formula & space group & case & functional & result & observed \\
\hline
alpha-GeSe & - & geometry from r2SCAN plus rVV10 nonlocal correlation & HSE06 & calculated band gap 1.4 eV & band gap 1.0 eV (single crystal, optical absorption) \\
fluorite CdF2 & - & - & PBE0 & lattice constant a 5.413 Å & a = 5.4 Å (fluorite, 298 K) \\
trippkeite CuAs2O4 & - & - & PBE & volume 17 Å³ per atom & volume 14.65 Å³/atom (diffraction) \\
GdB6 & Pm-3m, #221 & - & revPBE+D3 & lattice constant a 4.070 Å & a = 4.112 Å (CaB6 type) \\
yttrium aluminum garnet (Y3Al5O12) & - & r2SCAN-optimized structure & r²SCAN with independent particles and G0W0's gap & electronic permittivity 3.03 & electronic permittivity 3.5 (garnet) \\
Co2MnGe & Fm-3m & - & LDA & net magnetic moment 1.2 μB per atom & saturation moment per atom 1.28 μB (L21, spontaneous magnetisation at 4.2 or 5 K) \\
Bi4O3(BO3)2 & P2_1/c, #14 & - & HSE06 & electronic permittivity 4.63 & - \\
Ta & Im-3m, #229 & - & r2SCAN & lattice constant a 3.305 Å & a = 3.3 Å (bcc, 298 K) \\